First-principles data

Crystal, Symmetry, Case, Theory, Remark, Result, observed
CdO4Zn3(010) slab, "Cm, no. 8", 5.0 Å film, PBE0@PBE, -, computed energy gap 3.63 eV, "CdO4Zn3 (alloy, P63mc): band gap 2.46 eV (film, near-band-edge luminescence)"
MoO9Te2, "P-3m1, no. 164", -, PBEsol, doubtful, orientationally averaged effective hole mass (harmonic average) 1.269 m_0, -
CHfK4S6(010) slab, "Imm2, no. 44", 5.7 Å film, optB86b-vdW, doubtful: it includes the strain energy of another functional's geometry, surface energy 0.36 J/m^2, -
AlAuTe2(11-20) slab, "R3m, no. 160", 4.5 Å film, PBEsol, -, film thickness t from the outermost nuclear positions 3.432 Å, -
B1 CTi, -, -, PBEsol, -, lattice parameter along the a axis 4.295 Å; ρ 5.021 g/cm³; average nearest-neighbor distance 2.147 Å; shortest interatomic distance d_min 2.147 Å, "a = 4.329 Å (NaCl (B1) type, stoichiometric composition), density 4.8 g/cm³"
CHf2N2Zr(110) slab, "I4mm, no. 107", 9.1 Å film, PET-OMat-S (machine-learned potential), -, surface energy 1.27 J/m^2, -
SnGeSeTe, Pm, "sheet, 1 layer", MACE-MPA-0 (machine-learned potential), doubtful: it includes the strain energy of another functional's geometry, formation energy per atom -0.21 eV per atom, -
K2NaCl3, P-3m1, "Rb substituting for K, 1 in 8", PBEsol, -, substitution energy E_sub 0.09 eV, -
zinc-blende AlSb, -, "neutral vacancy on the Al sublattice (V_Al), 32-atom cell", LDA, "doubtful: the moment doesn't fit the electron count, so bands are partly filled on this k-mesh", net spin magnetisation per cell 1.8 μ_B; largest on-site spin moment 0.265 μ_B, -
GePd2Si, "Pmn21, no. 31", -, WC, -, electronic DOS in a window of about ±0.2 eV centered on the Fermi energy 0.244 states/eV per atom, -
Cu, Fm-3m, "(001) surface, 5.4 Å film", rVV10, doubtful: it includes the strain energy of another functional's geometry, surface energy 1.64 J/m^2, "Cu (Fm-3m): mean surface energy 1.7 J/m² (approximate, solid-vapour)"
AsSiTa, "P4/nmm, no. 129", -, PBE, -, average volume per atom 16.3 Å3/atom, volume 16.03 Å³/atom (diffraction)